Experimentally, Cs2AgBiCl6 (Fm-3m) has a volume of 31.43 Å³/atom (293 K, diffraction). According to r²SCAN+rVV10, Cs2AgBiCl6 (space group P-3m1) has a volume per atom of 30.5 A^3/atom.